First-principles data

DFT-r2SCAN run on TlSr16Hf7O32 in P2/m, No. 10 finished: mean atomic volume = 15.3 Å³ per atom
an estimate of Ce³⁺'s light (PBEsol ΔSCF and a learned potential's force constants, scaled to measurement) run on BaCaSiO4 in Pnma, No. 62 (remark: in a strongly distorted host) finished: estimated E_em (Ce³⁺, 5d→4f) = 3.03 eV